First-principles data

* Y2LaSi2 (#65): DFT (r2SCAN) (remark: the magnetic order is undecided) maximum local magnetic moment 0.07 μB, saturation magnetization 0.03 T, spin polarization ratio at the Fermi energy (absolute value) 4 %, magnetic energy difference ΔE = E_other − E_FM (lowest-energy other order) 1 meV per magnetic atom
* OsTi6Ge (#200): DFT (r2SCAN) maximum local magnetic moment 0.46 μB, saturation magnetization 0.35 T, spin polarization ratio at the Fermi energy (absolute value) 13 %, magnetic energy difference ΔE = E_other − E_FM (lowest-energy other order) 10 meV per magnetic atom
* KCu2S2 (I4/mmm), wavelength: 1494, thickness: 10: r²SCAN+rVV10, for the best-conducting or the mean polarisation lowest plasmon energy for the electric field along the most conductive direction or averaged over directions 1.44 eV
* SrBe2Si2 (I4/mmm): DFT (PBEsol) formation energy -0.24 eV per atom
* NbON (#59): r²SCAN+D4 density 5.65 g/cm^3, signed distance to the hull of all other phases (positive above) 152 meV atom⁻¹
* In4Sc2O9 (#165): DFT (r2SCAN) average volume per atom 12.4 Å3/atom
* Na3PO4 (#31): hybrid DFT (HSE06) calculated smallest direct band-gap energy E_g,dir 5.80 eV
* IrTi2B2 (#65): DFT (PBEsol) ρ(300 K) 18.7 micro-ohm cm
* PbCaLi2 (#225): r²SCAN+rVV10 net magnetization 0.00 μ_B/atom
* AgLuSe2 (#19), temperature: 300, bands: hse06, carriers: electrons, doping: 19: strained cells' stresses (r²SCAN+rVV10) input longitudinal modulus for the AMSET calculation 97 GPa
* chalcopyrite-type ZnSiP2: r²SCAN+rVV10 incompressibility 96 GPa [lab value: bulk modulus = 97.5 GPa (powder)]
* PbNaF3 (#161): G0W0 from r²SCAN (with r²SCAN's spin-orbit coupling added) smallest direct bandgap in single-shot GW (G₀W₀) with spin–orbit effects 7.08 eV, calculated G₀W₀+SOC gap difference E_g(direct) − E_g(fundamental) 0.04 eV
* FeN4 (#2): DFT (r2SCAN) α_sol (flat surface) 60 %, visible light transmittance of a film 200 nm thick 0.0 %, optical reflectivity at a wavelength of 633 nm 39 %, plasmonic FOM (−Re ε/Im ε) at 633 nm 0.00, reflectance difference between polarizations at 633 nm 18 points
* Mo2YRbO8 (#60): DFT (r2SCAN) calculated E_g 3.98 eV
* CuAlBr2Cl2 (C2): r²SCAN+D4 formation energy -1.19 eV per atom
* Mg2BC (#194): r²SCAN+rVV10 density 2.59 g/cm^3, signed distance to the hull of all other phases (positive above) 191 meV atom⁻¹, energy of cohesion 4.36 eV per atom, density of states at the Fermi level 0.22 per eV per atom
* Sn2CsIBr4 (#140): DD-RSH-CAM with spin-orbit coupling calculated E_g 3.02 eV
* NbNiTe2 (Pmna): DFT (r2SCAN) net magnetization 0.00 μ_B/atom
* SrPdC3 (P6/mmm): isotropic Eliashberg theory in PBEsol isotropic Eliashberg T_c 0.2 K
* CdIn2Te4 (I4/m): DFT (r2SCAN) optical dielectric constant 9.10
* CoP2 (#205): DFT (r2SCAN) average volume per atom 13.2 Å3/atom
* Rh2YLu (#225): r²SCAN with the coupling to phonons γ (r2SCAN) 3.89 mJ/(mol K²)
* AgCd4P3 (P4/mmm): DFT (r2SCAN) density 4.96 g/cm^3, energy of cohesion 2.18 eV per atom
* Cu2RbSi (#166): DFT (PBEsol) resistivity of a square wire of width 8 nm at 300 K 20.5 micro-ohm cm
* BeCN2 (Pc): hybrid DFT (HSE06) calculated smallest direct band-gap energy E_g,dir 3.03 eV
* Ge2HI (#156): r²SCAN+rVV10 average volume per atom 25.0 Å3/atom
* CaSnO3 (R-3), temperature: 300, carriers: electrons, doping: 19: DFT (r2SCAN) electron deformation potential 5.0 eV, ε_inf specified in the AMSET settings 3.6, relative permittivity ε_r (static, AMSET input) 10.1, effective polar optical phonon energy 67 meV, input longitudinal modulus for the AMSET calculation 222 GPa
* MgAgLuS3 (#156), start: r²SCAN: GW (G0W0 from r²SCAN) calculated E_g 2.11 eV
* TaAl2LiN4 (#82): DFT (r2SCAN) formation energy -1.33 eV per atom
* Ge2TeI2 (#166): r²SCAN, averaged at 300 K average effective mass of holes 0.39 m_0
* Cu3CsS2 (#164): DFT (r2SCAN) high-frequency dielectric constant ε_∞ (r2SCAN) 5.00
* CsB2C4 (P-62m): DFT (r2SCAN) density 3.07 g/cm^3, energy of cohesion 6.25 eV per atom, density of states at the Fermi level 0.293 per eV per atom